## LaPt (Cmcm, orthorhombic)
optB86b-vdW results
a: 3.949 angstrom
lattice parameter b: 11.087 angstrom
lattice parameter c: 4.545 angstrom
experiment: a = 3.974, b = 11.037, c = 4.558 Å (on the paper's own axes)